DFT results

Bi3V16O32 (space group P1, triclinic) by r2SCAN+U => ΔE_f -2.3 eV atom⁻¹
RbMg4Bi2Sb (space group P4/mmm, tetragonal) by r2SCAN+rVV10 => ΔE_f -0.5 eV atom⁻¹
FePt3 (space group Pmmm) by r²SCAN => ΔE_f -0.2 eV atom⁻¹ [measured: FePt3 (Pm-3m): formation enthalpy -82.78 kJ/mol (high-temperature direct synthesis calorimetry)]
Y3Rh7P4 (space group C2/m) by r²SCAN => ΔE_f -1.2 eV atom⁻¹
KOsH2Cl8 (space group P-1, triclinic) by r2SCAN+rVV10 => ΔE_f -1.0 eV atom⁻¹
Tl2UNpS6 (space group P21/c, monoclinic) by r2SCAN+rVV10 => ΔE_f -1.2 eV atom⁻¹
K2PmScSe4 (space group P2/m, monoclinic) by r2SCAN+rVV10 => ΔE_f -1.9 eV atom⁻¹
Cs3RbZn2F9 (space group P-3m1) by r²SCAN => ΔE_f -2.7 eV atom⁻¹